{"compound": "ordered In0.75Al0.25P", "space_group": "P-43m, cubic", "method": "DFT (r2SCAN)", "volume [Å3/atom]": 24}
{"compound": "HfSi (hafnium monosilicide)", "space_group": "Cmcm, orthorhombic", "system": "nonmagnetic calculation", "method": "DFT (r2SCAN)", "volume [Å3/atom]": 17, "lab value": "HfSi (Pnma): volume 16.97 Å³/atom (diffraction)"}